Computed values

| Crystal | Symmetry | Case | Functional | Result | measured |
|---|---|---|---|---|---|
| Au$_2$LiS$_4$Sb | I$\bar{4}$ | on the lattice of LiAg2SbS4 | DFT-HSE06 | calculated smallest direct gap 0.908 eV | - |
| C$_2$HgN$_2$Te$_2$ | P2$_1$/c | - | HSE06+D3 | calculated smallest direct gap 2.713 eV | - |
| Al2O3 | Pnnm | - | DSH | calculated smallest direct gap 7.711 eV | Al2O3 (R-3c): band gap 9.0 eV |
| In4GaSb5 | Imm2 | - | DFT-HSE06 | calculated smallest direct gap 0.284 eV | Ga0.2In0.8Sb (alloy, F-43m): band gap 0.23 eV (polycrystal, 300 K, electrical and optical) |
| Pb$_3$S$_2$Se$_4$Sn$_3$ | C2 | +1% biaxial strain in the (010) plane, other dimensions held | DFT-HSE06 | calculated smallest direct gap 0.419 eV | - |
| ordered Ge$_{0.25}$Si$_{0.75}$ | R3m | -1.6% biaxial strain in the (0001) plane | PBE0 | calculated smallest direct gap 2.780 eV | - |
| Cd$_4$GeO$_8$Sn | C2/m | - | HSE12 | calculated smallest direct gap 2.379 eV; G$_H$ 49.62 GPa; VRH-averaged elastic modulus E 133.5 GPa; VRH Poisson's ratio 0.345; longitudinal sound velocity v$_l$ (polycrystalline) 5.509 km/s; polycrystalline shear wave velocity 2.680 km/s | - |
| BeTe$_4$Zn$_3$ | P$\bar{4}$m2 | - | DD-r2SCANH | calculated smallest direct gap 2.977 eV | - |
| cinnabar (HgS) | P3221 | +1.6% biaxial strain in the (11-20) plane | SCAN0 | calculated smallest direct gap 3.261 eV | unstrained HgS (P3121): band gap 2.1 eV (red form) |
| GaIn$_3$SSe$_3$ | Cm | +1.5% uniaxial strain along [001], other dimensions held | HSE06+D3(BJ) | calculated smallest direct gap 1.230 eV; energy difference ΔE with respect to the unstrained lattice 1.531 meV per atom; σ$_{uniaxial}$ (tensile > 0) 1.231 GPa | - |
| ordered MgSe$_{0.25}$Te$_{0.75}$ | R3m | -0.8% biaxial strain in the (0001) plane | evGW0@r2SCAN | calculated smallest direct gap 3.619 eV | - |
| NaH3N3C3O3Cl | R3m | -2.25% biaxial strain in the (0001) plane | HISS | calculated smallest direct gap 7.331 eV | - |
| CdO$_2$S$_2$Zn$_3$ | C2 | - | GW (G0W0@HSE06) | calculated smallest direct gap 2.596 eV | - |
| La$_2$Se$_3$ | C2/m | on the lattice of Y2Se3 | ωB97X | calculated smallest direct gap 6.458 eV | unstrained La2Se3 (I-43d): band gap 2.3 eV |
| wurtzite CdS | P6$_3$mc | +1.5% uniaxial strain along [1-100] | DFT-HSE06 | calculated smallest direct gap 1.950 eV | unstrained CdS (P63mc): band gap 2.58 eV (at 1.3 K) |
| Br$_2$Cs$_2$H$_4$K$_3$Na | Amm2 | - | r2SCAN+D4 | calculated smallest direct gap 2.962 eV | - |